Calculated properties

Q: What does MACE-MPA-0 (machine-learned potential) give for NiPtCo (P3m1, #156)?
A: The atomic volume is 13.0 Å³/atom.

Q: What does revPBE give for ScAlO3 (R3c)?
A: The atomic volume is 10.3 Å³/atom.
When ScAlO3 (Pnma) is measured, the volume is 9.30 Å³/atom (diffraction).